Simulation summary

We ran DFT (r2SCAN) on monoclinic DyNi2B2 (space group C2/c) and found that its volume is 12 Å³/atom.

We ran DFT (r2SCAN) on UHfN2 (space group R-3m) and found that its calculated band gap is 0.0 eV.

We ran RPBE on a (100)-oriented surface of monoclinic NiRh2Sb3Te3 (space group P2_1/c) and found that its adsorption energy of C by RPBE is 4.41 eV, its adsorption energy of CH3 by RPBE is 0.73 eV and its adsorption energy of C less that of CH3 by RPBE is 3.68 eV.

When hexagonal Gd3Sc3Pd2Ge (space group P-62m) is calculated with DFT (PBE), the largest atomic moment is 7.12 μB, the magnetisation is 1.30 T, the size of the spin polarisation at Fermi level is 9 % and the lead of parallel spins over the best other order is 7 meV per magnetic atom.

When a (10-10)-oriented surface of hexagonal Ho5Ir3 (space group P6_3/mcm) is calculated with DFT (r2SCAN), the surface energy is 1.3 J/m2.

We ran DFT (r2SCAN) on monoclinic Li4CaCdO4 (space group P2/m) and found that its hole self-trapping energy is 0.46 eV and its depth of the self-trapped hole's level is 1.19 eV.

When magnesium-doped CuAlO2 with a dopant concentration of 10^20.1 cm⁻³, annealed at 500 °C after growth at 650 °C, an anion share of 1, a copper share of 0.5 and a hydrogen partial pressure of 10^−2 bar is calculated with our DFT code (r²SCAN) (remark: hydrogen from H2 or its compound with the anion, whichever gives it the lower chemical potential; an upper limit), the log10 of the compensating charge per cm³ is 12.

When −2% strained Rh(111) at 10000 Pa and 150 °C is calculated with VASP (RPBE) (remark: counted from water less hydrogen), the energy of adsorbed O is 0.77 eV.

We ran DFT (r2SCAN) on a (001)-oriented surface of tetragonal KNi2As2 (space group I4/mmm) (treated as non-magnetic) and found that its surface energy is 0.4 J/m2.

We ran r²SCAN+rVV10 on a (0001)-oriented surface of hexagonal BaThAu4 (space group P6/mmm) and found that its surface energy is 0.9 J/m2.

We ran r²SCAN+rVV10 on a (001)-oriented surface of monoclinic CsYZn2Se4 (space group C2/m) and found that its ionization potential is 3.6 eV.

When a cation-initiated GaInPSb-on-InAs heterostructure containing P–Ga atom pairs, with the substrate under −1% strain is calculated with DFT (PBEsol), the size of the barrier's strain is 0.658 %.

We ran r²SCAN+rVV10 on triclinic Ca3La8N9H2 (space group P-1) and found that its formation energy is -1.4 eV/atom.

We ran HSE06+D3 on orthorhombic Tl2Cu2GeS4 (space group Ccce) and found that its volume is 21 Å³/atom.

When the high-k/metal gate stack of TiN, 2.1 nm HfO2 and 0.5 nm interfacial SiO2 whose cap plane contains 1 Y, oxygen plane 1 N and contact plane 4 Hf is calculated with VASP (PBE), the threshold voltage is -0.133 V, the log10 of the gate leakage is -2.17 A/cm², the channel charge is 15.3 10¹²/cm² and the effective work function is 4.07 eV.

We ran r²SCAN+rVV10 on trigonal Al2WO6 (space group P-31m) and found that its formation energy is -2.9 eV/atom.

When monoclinic AgPaTe3 (space group Cm) is calculated with r²SCAN+rVV10 (remark: the magnetic order is undecided), the magnetic moment is 0.0 μB/atom.

We ran DFT (r2SCAN) on the (001) surface of CaOsIrSi2 (space group I-4m2) (another cut) and found that its surface energy is 1.4 J/m2.

When CdSO4 (space group I-42m) is calculated with DFT (r2SCAN), the volume is 12 Å³/atom. As measured, CdSO4 (Pmn21) has a volume of 12.12 Å³/atom (diffraction).

When Cu: the Cu(100) surface with 1 Cu and 2 Si added, structure 2d43f1 is calculated with DFT (r2SCAN), the energy from the start is -0.87 eV.

When chalcopyrite CuInTe2 is calculated with hybrid DFT (HSE06), the volume is 31 Å³/atom. In the lab, CuInTe2 (I-42d) shows a volume of 29.33 Å³/atom (diffraction).

We ran DFT (PBE) on a (101)-oriented surface of orthorhombic ThSi (space group Pnma) and found that its surface energy is 1.3 J/m2.

We ran DFT (PBEsol) on orthorhombic LuCuGe (space group Pnma) and found that its formation energy is -0.7 eV/atom.

We ran our DFT code and PySCF (periodic CASCI) on K2SiF6:Mn⁴⁺ and found that its ²E level is 1.828 eV, its Stokes shift of ⁴T2 is 0.426 eV and its emission energy is 1.828 eV.

When a (201)-oriented surface of orthorhombic RaAuAs (space group Cmcm) is calculated with r²SCAN+rVV10, the surface energy is 0.7 J/m2.

When RbAcMo2O8 (space group I-4) is calculated with DFT (r2SCAN), the density is 5.42 g/cm³, the energy above competing phases is 8 meV/atom and the cohesive energy is 5.81 eV/atom.

We ran HSE06+D3 on rhombohedral TiCl2 (space group R-3m) and found that its volume is 19 Å³/atom.

We ran our DFT code (PBEsol) on GaN: the GaN(10−10) surface with 1 Mg and 1 O added, structure 1b112e and found that its energy from the start is 0.33 eV.

When Be2SiO4 (space group I-42d) is calculated with DFT (r2SCAN), the magnetic moment is 0.0 μB/atom.

When cubic LaH3 is calculated with DFT (PBE), the volume is 11 Å³/atom.

When a (10-12)-oriented surface of trigonal NiCu2Zn3 (space group P-3m1) is calculated with learned potential, on a structure that it relaxed and DFT didn't, the adsorption energy of H by a learned potential, which relaxed the structure is -0.32 eV, the adsorption energy of CH3 by a learned potential, which relaxed the structure is 0.93 eV and the adsorption energy of H less that of CH3 by a learned potential, which relaxed the structure is -1.26 eV.

We ran r²SCAN+rVV10 on a (001)-oriented surface of tetragonal Cs3SrSnCl7 (space group I4mm) (alt. termination) and found that its surface energy is 0.2 J/m2.